Computed values

β-InSe in P63/mmc; HSE06; calculated E_g (direct) 1.162 eV; vs lab value: band gap = 1.34 eV (as the energy of the lowest free exciton, at 17 K, by optical absorption, on a single crystal)
In2AlAs3 in P3m1, (11-20) surface, 4.2 Å film; PBEsol; ionization energy 5.29 eV
MgSiO3(001) in C2/m, monoclinic, 11.0 Å thick layer; LDA (remark: doubtful: it includes the strain energy of another functional's geometry); surface energy γ 2.01 J/m^2
PdPtSi2(100) in Pmn21, orthorhombic, 5.3 Å thick layer; PBEsol; surface energy γ 1.64 J/m^2
Nb2CN(110) in P4/mmm, tetragonal, 6.6 Å thick layer; PBEsol; surface energy γ 1.63 J/m^2
PdRb2C2 in P-3m1, trigonal; GLLB-SC; calculated E_g (direct) 3.525 eV; vs lab value: smallest direct gap = 2.77 eV (powder, diffuse reflectance)
Sn2AsBr in Pmn21, sheet, 1 layer; vdW-DF-cx; calculated VBM–CBM gap 0.58 eV
MoAl12 in Im-3, neutral B interstitial, 26-atom cell, Mo-rich; LDA (remark: doubtful: it includes the strain energy of another functional's geometry); formation energy 0.75 eV
ordered Ga0.5Al0.5N(110) in P4/mmm, tetragonal, 10.4 Å thick layer; PBEsol; CBM depth below vacuum 3.72 eV
rock-salt CsCl(001), 13.8 Å thick layer; PBEsol; calculated VBM–CBM gap 4.74 eV; vs lab value: bulk CsCl (CsCl type, Pm-3m): band gap = 8.3 eV (mostly low-temperature values)
Ti3IrSi4 in Pm, Ge substituting for Si (site 1 of 4), 1 in 16; r²SCAN (remark: doubtful: it includes the strain energy of another functional's geometry); substitutional energy 0.47 eV
ordered W0.5Mo0.5N(100) in Pnnm, orthorhombic, 4.9 Å thick layer; PBE+rVV10L (remark: doubtful: it includes the strain energy of another functional's geometry); surface energy γ 2.16 J/m^2
Pb2Sn2PdFe in C2, monoclinic; SevenNet-0 (machine-learned potential); polycrystalline shear modulus in the Voigt-Reuss-Hill approximation 14.22 GPa; isotropic Young's modulus in the Voigt–Reuss–Hill (VRH) scheme 39.92 GPa; Γ-point frequency of the computational cell's topmost phonon branch 151.4 1/cm; ΔH_mix relative to FePdPb4 (I422) and FePdSn4 (I422) 12.54 meV atom⁻¹
ordered Sn0.1Si0.4Ge0.5 in Cm, monoclinic; vdW-DF2; density of states within about 0.4 eV of the Fermi energy 0.050 states/eV per atom
Sn2CuPt in P-6m2, hexagonal; PBEsol; cell length a 4.084 Å; c-axis length 10.57 Å
ZrSn2S6 in C2/m, sheet, 2 layers; rev-vdW-DF2; calculated E_g (direct) 1.175 eV
Al2InSrSb(11-20) in P3m1, trigonal, 9.0 Å thick layer; PBEsol (remark: doubtful); density of states within about 0.2 eV of the Fermi energy 0.314 states/eV per atom
NiSnBr6 in R3; PBEsol; maximum local spin moment 1.333 μB
Ga3InCd2O8 in R-3m, rhombohedral, Cl dopant on an O site (Cl_O) (next to 1 Cd and 3 Ga), substituted fraction x = 1/16; SevenNet-0 (machine-learned potential); substitutional energy 1.99 eV
CaZn2AsSb in P3m1; MACE-MPA-0 (machine-learned potential); lowest q = 0 optical phonon frequency ν_opt (minus sign if imaginary) 54.44 1/cm
BiTeI in P63mc, hexagonal, 2D form, 4 ML; r2SCAN+D4 (remark: doubtful); CBM depth below vacuum 3.91 eV
Zr4CuAuSe8 in F-43m; MACE-MPA-0 (machine-learned potential); E_form -1.07 eV/atom
SbAsTa2O8 in Pnn2; PBE; average volume per atom 13.9 Å³/atom
HfSr2SiO6(110) in Fm-3m, cubic, 10.9 Å thick layer; MACE-MPA-0 (machine-learned potential); surface energy γ 2.22 J/m^2
antifluorite Mg2Ge(111), 11.1 Å thick layer; PBEsol+D3(BJ); calculated VBM–CBM gap 0.65 eV; vs lab value: bulk Mg2Ge (CaF2 type, Fm-3m): band gap = 0.57 eV (indirect, optical)
Sn2CuAu(10-10) in P-3m1, trigonal, 14.9 Å thick layer; PET-MAD-S 1.6 (machine-learned potential); surface energy γ 0.79 J/m^2
Sb3GaSe4Te2 in Cm, monoclinic, 2D form, 2 ML; LDA (remark: doubtful); ionization energy 5.05 eV
ullmannite-type PdSbS(001), 9.4 Å thick layer; r2SCAN+rVV10; density of states within about 0.2 eV of the Fermi energy 0.424 states/eV per atom
AlCeSi(110) in I41md, tetragonal, 4.4 Å thick layer; PBEsol; ⟨d_NN⟩ 2.612 Å; slab thickness between the outermost nuclei 2.976 Å; min. internuclear distance 2.421 Å
GaP, Ge dopant on a Ga site (Ge_Ga), doped with 6.25% germanium; r²SCAN; cell length a 5.457 Å; mean dopant-site bond length (CN = 4) 2.390 Å; per-atom volume change ΔV/V_0 0.305 %
ZnSiN2 in P21/c, monoclinic; LDA (remark: doubtful); hole effective mass (harmonic mean over directions) 1.213 m0
WHfN2(11-20) in P-6m2, hexagonal, 4.4 Å thick layer; PBEsol; electron work function 4.06 eV